DFT results

PBEsol gives SrC2N2O2 (C2/c) a V/N of 14.3 Å³/atom.
PET-OMAD-S (machine-learned potential) predicts that Al3GaSc2N6 (C2/m, No. 12) (C2/m-type order, 43% pairs of dissimilar atoms) has a V/N of 9.5 Å³/atom.
SevenNet-0 (machine-learned potential) predicts that MgTa2O6 (P42/mnm) (-1.6% uniaxial strain along [001]) has a V/N of 11.7 Å³/atom. Experimentally, unstrained MgTa2O6 (P42/mnm) has a volume of 11.38 Å³/atom (diffraction).
PBEsol predicts that PtCo3Rh (R3m, No. 160) ((0001) plane strained biaxially by +1.6%) has a V/N of 12.5 Å³/atom.
PBEsol predicts that B2 SiRu ((001) plane strained biaxially by +0.8%) has a V/N of 12.5 Å³/atom.
PBE+U gives Co2KCs2F9 (P63/mmc, No. 194) a V/N of 18.1 Å³/atom.
PBEsol gives Li4TeSeO8 (Amm2, No. 38) ((001) plane strained biaxially by +3%) a V/N of 11.8 Å³/atom.
PBE+D3(BJ) predicts that Hg3S2Te (C2, No. 5) (P1-type order, 13% pairs of dissimilar atoms) has a V/N of 26.4 Å³/atom.
MACE-MPA-0 (machine-learned potential) predicts that SnGeSi2O8 (Pmmm, No. 47) has a V/N of 9.6 Å³/atom.
rSCAN gives AgLaO3 (Pm-3m, No. 221) (10 GPa) a V/N of 12.6 Å³/atom.
PBEsol gives Ni3Hf2Si4 (Cmce, No. 64) a V/N of 13.2 Å³/atom.
r2SCAN+rVV10 predicts that YCd3 (Fm-3m) (at 2 GPa) has a V/N of 21.7 Å³/atom. Measurements on YCd3 (Fm-3m) at ambient pressure find a volume of 25.45 Å³/atom (diffraction).
SevenNet-l3i5 (machine-learned potential) gives B1 zinc oxide a V/N of 10.2 Å³/atom. Experimentally, ZnO (P63mc) has a volume of 11.80 Å³/atom (diffraction).
GFN1-xTB (tight binding) gives WZrSe5 (I4mm, No. 107) (6 GPa) a V/N of 24.9 Å³/atom.
PET-OMat-S (machine-learned potential) gives KLaSn2O6 (Amm2) (+1% biaxial strain in the (010) plane) a V/N of 14.1 Å³/atom.
SevenNet-l3i5 (machine-learned potential) predicts that Ti2LaCsSe6 (P-6m2, No. 187) has a V/N of 25.7 Å³/atom.
GFN1-xTB (tight binding) predicts that Ga4P2AsSb (I-4, No. 82) ((110) plane strained biaxially by +0.8%) has a V/N of 24.5 Å³/atom.
PBE gives BaSrHfTiO6 (Cm) (-2% uniaxial strain along [001]) a V/N of 13.4 Å³/atom.
r²SCAN gives In6P2As3Sb (P3m1, No. 156) a V/N of 23.1 Å³/atom.
PET-OMAD-S (machine-learned potential) gives NbBiBa2O6 (Amm2, No. 38) (7.5 GPa) a V/N of 15.2 Å³/atom.
PET-OMAD-S (machine-learned potential) gives AlGa2P3 (P3m1, No. 156) a V/N of 20.2 Å³/atom.
r²SCAN predicts that Ga4B2N3Sb3 (Cm) has a V/N of 16.9 Å³/atom.
PBEsol gives rhombohedral barium titanate (-1.6% uniaxial strain parallel to [0001]) a V/N of 12.7 Å³/atom. Measurements on unstrained BaTiO3 (R3m) find a volume of 12.85 Å³/atom (diffraction).
PBEsol gives Hg2STe (P-4m2) (+1% uniaxial strain along [001]) a V/N of 29.9 Å³/atom.